YAg2In (Fm-3m); RPBE; lattice constant a: 7.095 Å; vs measured: a = 6.914 Å (diffraction)
layered hexagonal (held flat) AlN with B on 16.7% of the cation sites, stress-free, one quasi-random Al40B8N48 cell; r²SCAN+rVV10 (remark: not checked against measurements); lattice constant a: 3.121 Å; lattice constant c: 4.507 Å
wurtzite GaN containing 33.3 at.% indium relative to total cations, (0001) film at -3% biaxial strain, one quasi-random Ga32In16N48 cell; r2SCAN meta-GGA (remark: not checked against measurements); lattice constant a: 3.204 Å; lattice constant c: 5.457 Å
wurtzite AlN co-doped with Zn (16.7% of cation sites) and Hf (16.7% of cation sites), (0001) film at -3% biaxial strain, one quasi-random Al32Zn8Hf8N48 cell; DFT-LDA (remark: not checked against measurements); lattice constant a: 3.097 Å; lattice constant c: 5.150 Å
GaN in the flat-layer P6_3/mmc-type hexagonal structure (planarity imposed), 16.7% of cation sites occupied by Y, stress-free, one quasi-random Ga40Y8N48 cell; DFT (PBEsol) (remark: not checked against measurements); lattice constant a: 3.426 Å; lattice constant c: 4.729 Å
ZrO2:(Ba,Nb) in the polar Pca2₁ phase, on 3.12% and 6.25% of cation sites respectively, stress-free, one quasi-random Zr29Nb2BaO64 cell; HSE06 hybrid DFT (remark: not checked against measurements); lattice constant a: 5.291 Å; lattice constant b: 5.073 Å; lattice constant c: 5.104 Å
anatase TiO2 with 1 Sn for Ti in 8 formula units, (101) film at 0% biaxial strain, space group P-42m, the ideal anatase cell's axes; DFT-LDA (remark: not checked against measurements); lattice constant a: 3.758 Å; lattice constant b: 3.758 Å; lattice constant c: 9.668 Å; volume per formula unit: 34.13 Å³
NbNiP (Pnma), axes b < a < c; r2SCAN meta-GGA; lattice constant a: 6.115 Å; lattice constant b: 3.577 Å; lattice constant c: 7.056 Å
Sc-doped AlN in the planar-constrained layered hexagonal phase (41.7% cation substitution, dopants sequentially filling neighboring (0001) planes), stress-free, Al28Sc20N48 cell; DFT-LDA; lattice constant a: 3.478 Å; lattice constant c: 4.187 Å
rutile-phase TiO2 containing 1 Al in place of Ti and 1 F in place of O per 16 formula units, lowest arrangement found, stress-free, space group Cm, the ideal rutile cell's axes a ≤ b; DFT (PBEsol) (remark: not checked against measurements); lattice constant a: 4.587 Å; lattice constant b: 4.587 Å; lattice constant c: 2.936 Å; volume per formula unit: 30.89 Å³; largest deviation of a cell angle from 90°: 0.5 degrees
wurtzite GaN co-doped with Ca (33.3% of cation sites) and Ta (16.7% of cation sites), stress-free, one quasi-random Ga24Ca16Ta8N48 cell; r2SCAN meta-GGA (remark: not checked against measurements); lattice constant a: 3.473 Å; lattice constant c: 5.359 Å
lead-doped Hf0.5Zr0.5O2 in the polar Pca2_1 phase, Pb on 3.12% of cation sites with compensating V_O on 1.56% of O sites, stress-free, one quasi-random Zr16Hf15PbO63 cell; DFT-LDA (remark: not checked against measurements); lattice constant a: 5.212 Å; lattice constant b: 4.994 Å; lattice constant c: 5.032 Å